α-AgI3O8: calculated and measured properties

### Volume
| source | value | notes |
|---|---|---|
| r2SCAN meta-GGA | 16.36 Å³/atom | calculated |
| measured | 16.11 Å³/atom | 293 K, diffraction |